DFT results

Compound, Symmetry, Case, Method, Remark, Result, experiment
SrZrSi2O7, C2, "+2% biaxial strain in the (001) plane, other dimensions held", HSE06+BSE, -, binding energy E_bind of the lowest momentum-direct exciton 1.401 eV; E_opt (first bright exciton) 5.045 eV; real part of the complex refractive index at 589 nm with excitonic effects 1.896, -
spinel MgV2O4, Fd-3m, -, LDA (VWN), not the ground state, DOS near E_F (about ±0.4 eV) 0.712 states/eV per atom; degree of spin polarisation around E_F 61.98 %; maximum local spin moment 1.435 μ_B, "ordered moment = 0.47 μB (for V, the component along c, at a low temperature, by neutron diffraction, on a single crystal)"
MoWTa₂N₄, "Amm2, No. 38", -, PET-OMat-S (machine-learned potential), -, bulk elastic modulus 350 GPa, -
Rh₂MoW, "P4/mmm, No. 123", -, PET-OMat-S (machine-learned potential), without LO-TO splitting, top zone-centre optical mode 215 1/cm, -
GaScSb₂S₆, "Pm, No. 6", -, GGA-PBEsol, -, lowest zone-center optical phonon frequency (negative if imaginary) 45.62 1/cm, -
ScGa₄YN₆, "P3m1, No. 156", fixed YGa₄AlN₆ cell, GGA-PBEsol, -, lowest zone-center optical phonon frequency (negative if imaginary) -27.45 1/cm; average high-frequency dielectric constant 6.434; mean long-wavelength refractive index 2.537; birefringence Δn (n_e − n_o) -0.065, -
TiGeO4, P-421m, -, PET-OMAD-S (machine-learned potential), -, Tr(κ_L)/3 at 300 K 7.398 W/(m K); in-plane (⊥ c) lattice thermal conductivity at 300 K 8.097 W/(m K); c-axis lattice thermal conductivity at 300 K 6.002 W/(m K); mean κ_lat of the monoisotopic crystal at T = 300 K 7.460 W/(m K), -
B3 beryllium selenide, -, at 5 GPa, HSE, -, theoretical minimum vertical band gap 5.850 eV, "BeSe (zincblende, F-43m) at ambient pressure: smallest direct gap = 5.5 eV (direct gap at zone centre)"
Zn₅Cd₂Te₇, "R3m, No. 160", -, GGA-PBEsol, -, conduction-band effective mass 0.07 m0, -
Al₂Fe₂La₂C, "C2/m, No. 12", ε_biax = -0.8% in the (001) plane, HSE, without LO-TO splitting, top zone-centre optical mode 796 1/cm, -
InScK₂I₄Br₂, "P1̄, No. 2", -, r²SCAN, doubtful, conduction-band effective mass 1.13 m0, -
Pt₂Mo₂Ti₃Hf, "I4mm, No. 107", "(110) plane strained biaxially by +2.4%, remaining dimensions unchanged", PET-OMat-S (machine-learned potential), without LO-TO splitting, top zone-centre optical mode 255 1/cm, -